Computed values

compound	space group	case	expt.	theory	remark	calculated band gap [eV]
LiBGeO4	I-4	+1.5% shear strain between [110] and [001]	-	HSE06@PBE	-	6.43
orthorhombic silica	Pna21, no. 33	+3% axial strain along [001] at fixed cross-section	unstrained SiO2 (quartz, P3121): band gap 9.0 eV (approximate)	HSE06@PBE	-	7.30
rhombohedral SnSiC2	R3m, no. 160	-	-	PBE+D3	-	0.00
tetragonal TiMoN	I-4m2, no. 119	ε_biax = -0.8% in the (001) plane	-	LAK	-	0.00
t-hafnium oxide	-	ε_biax = +1.5% in the (001) plane	unstrained HfO2 (P21/c): band gap 5.9 eV	PBEsol	-	4.30
WMoTe4	P-3m1	+1% uniaxial strain along [0001]	-	LDA	-	0.71
cubic strontium fluoride	-	-	-	GW (G0W0@PBE)	-	10.05
W4S5Se3	P3m1	-3% biaxial strain in the (0001) plane, other dimensions held	-	PBE	-	0.63
monoclinic Ga3AlP3As	Cm, no. 8	(001) biaxial strain, ε∥ = +3%, ε⊥ = 0	-	PBE	-	0.87
hexagonal Mg2Pd3O8	P63mc, no. 186	under +1.12% shear between [1-100] and [0001]	-	r2SCAN+rVV10	-	1.15
ScMoGa2	Pmm2	+1% biaxial strain in the (001) plane	-	PBEsol	-	0.00
1T-HfS2	P-3m1	+3% biaxial strain in the (0001) plane, other dimensions held	unstrained HfS2 (P-3m1): band gap 2.06 eV (20 K, transmittance and thermoreflectance)	PBE0	-	2.72
hexagonal lithium arsenide	P63/mmc, no. 194	-	-	GW (G0W0@PBEsol)	-	1.28
trigonal Cd2HgF6	P-3m1, no. 164	-	-	PBE0@PBE	-	4.73
monoclinic selenium disulfide	C2, no. 5	at p = 4 GPa	-	PBE+D3(BJ)	-	0.86
trigonal Nb3VC2	P3m1, no. 156	under +4.5% shear between [1-100] and [11-20]	-	HSE06	-	0.00
monoclinic SnGeSb4Se8	P2/m, no. 10	-	-	rSCAN	-	0.00
Ba2ZrTiO6	P4/mmm	+3% uniaxial strain along [110], other dimensions held	unstrained Ba2ZrTiO6 (alloy, Pm-3m): band gap 3.3 eV (diffuse reflectance)	LAK	-	2.70
SiC	I-4m2	+1% biaxial strain in the (001) plane	unstrained SiC (4H polytype, P63mc): band gap 3.26 eV	PBE+D3(BJ)-ATM	-	0.00
monoclinic Y2GeSiO7	C2/m, no. 12	ordered, space group C2/m, 0% unlike pairs	-	HSE06@PBE	-	6.12
hexagonal Ge2Bi2Te5	P-3m1	-1% biaxial strain in the (0001) plane	-	HSE06@PBE	-	0.99
orthorhombic Na3ZrF8	Cmcm, no. 63	-	-	mBJ	-	0.00
monoclinic Ge3Si3N8	Pm, no. 6	-	-	r2SCAN	-	3.87
monoclinic BiSb3Se2Te4	Cm, no. 8	-	-	HSE06	doubtful: the gap is so narrow that the bands may be crossed or inverted	0.09